Calculated properties

We ran r2SCAN+D3(BJ) on AuBiCl4 in Cmmm and found that its atomic volume is 28.6 Å3/atom.
In experiments on AgInS2 (R-3m), the volume is 19.76 Å³/atom (diffraction). We ran PBEsol on the silver indium sulfide AgInS₂ in Pmm2, no. 25 and found that its atomic volume is 23.8 Å3/atom.
We ran PBE on the molybdenum vanadium selenide MoVSe₄ in Cmmm, no. 65 and found that its density of states within about 0.2 eV of the Fermi energy is 0.878 states/eV per atom, its spin polarisation in the vicinity of the Fermi level is 11.52 % and its maximum spin magnetic moment on a single atom is 0.481 μ_B.
We ran BLYP on SnSi₂O₆ in C222, no. 21 and found that its atomic volume is 16.9 Å3/atom.
When the lead strontium titanium oxide PbSrTi₂O₆ in P4mm, no. 99 is calculated with r2SCAN, the frequency of the lowest Γ-point optical mode (negative values denote imaginary frequencies) is -71.64 cm^-1.
When HfGeO4 in Pc is calculated with r2SCAN, the calculated direct band gap is 4.365 eV.
When Cd₅SeTe₄ in I4/mmm, no. 139 (under uniaxial strain of -2% in the [110] direction) is calculated with SevenNet-l3i5 (machine-learned potential), the atomic volume is 27.7 Å3/atom.
We ran PBEsol on Ti2P4S in P-6m2 and found that its atomic volume is 21.1 Å3/atom.
When W4Se7Te in P3m1 is calculated with GFN1-xTB (tight binding) (remark: without LO-TO splitting), the top zone-centre optical mode is 311 cm^-1.
When the cobalt nickel silicide CoNiSi₂ in P4/mmm, no. 123 (under biaxial strain of -3.6% in the (100) plane, other dimensions fixed) is calculated with PBE, the density of states within about 0.2 eV of the Fermi energy is 0.461 states/eV per atom.
We ran PBEsol on TiSiO4 in C2 (+0.5% biaxial strain in the (001) plane) and found that its maximum first-shell bond length around titanium is 1.803 Å and its ε_zz (z normal to the (001) plane) is -0.547 %.
When MnWPAs in P3m1 is calculated with PBEsol (remark: not the ground state), the formation energy is -0.31 eV atom⁻¹.
When Mo4SSeTe6 in P3m1 (+1.6% biaxial strain in the (0001) plane) is calculated with rev-vdW-DF2, the atomic volume is 24.2 Å3/atom.
When the strontium copper hafnium oxide SrCuHfO₄ in I4mm, no. 107 (under an applied pressure of 5 GPa) is calculated with PBEsol, the density of states within about 0.2 eV of the Fermi energy is 0.092 states/eV per atom.
We ran SevenNet-l3i5 (machine-learned potential) on ZnGaPS in R3m, no. 160 (-0.5% biaxial strain parallel to (0001)) and found that its atomic volume is 20.5 Å3/atom.
When unstrained CoSi (B20 cubic, P213) is measured, the highest zone-centre phonon is 423.4 cm⁻¹ (single crystal, 40 K, inelastic neutron scattering). We ran MACE-MPA-0 (machine-learned potential) on B20 CoSi in P2₁3, no. 198 (at the lattice parameters of CoGe) (remark: without LO-TO splitting) and found that its top zone-centre optical mode is 348 cm^-1.
We ran PBE on a two-dimensional crystal of hafnium vanadium selenide Hf₂VSe₆ (in-plane strain: -1%, biaxial) and found that its magnetization M is 0.13 μ_B/atom.
We ran BLYP on the calcium manganese antimonide CaMn₂Sb₂ in P3̄m1, no. 164 and found that its magnetization M is 0.00 μ_B/atom.
When the tungsten gallium boride WGa₂B₂ in Imm2, no. 44 is calculated with PBE, the atomic volume is 12.9 Å3/atom.
We ran PBE on the rubidium zirconium selenide Rb₄ZrSe₄ in P4̄3m, no. 215 and found that its calculated direct band gap is 2.761 eV.
Measurements on Co0.5Pd0.5 (alloy, Fm-3m) at ambient pressure find an ordered moment of 1.97 μB (for Co, magnetic diffuse neutron scattering). We ran r2SCAN on the Co-Pd compound CoPd in R3̄m, no. 166 (under an applied pressure of 3 GPa) and found that its density of states within about 0.2 eV of the Fermi energy is 0.977 states/eV per atom, its average Fermi velocity is 3.943 10⁵ m/s, its spin polarisation in the vicinity of the Fermi level is -74.44 % and its maximum spin magnetic moment on a single atom is 2.052 μ_B.
We ran rSCAN on a two-dimensional crystal of scandium iron chloride ScFeCl₆ (in-plane strain: -1%, biaxial) and found that its calculated bandgap energy is 1.58 eV.
When a two-dimensional crystal of TiSnSe₂Te₂ is calculated with PBEsol, the formation energy is -0.50 eV atom⁻¹.
We ran WC on WMoS₂Se₂ in P3m1, no. 156 (under an applied pressure of 1.5 GPa) and found that its m_e* is 0.50 m_e.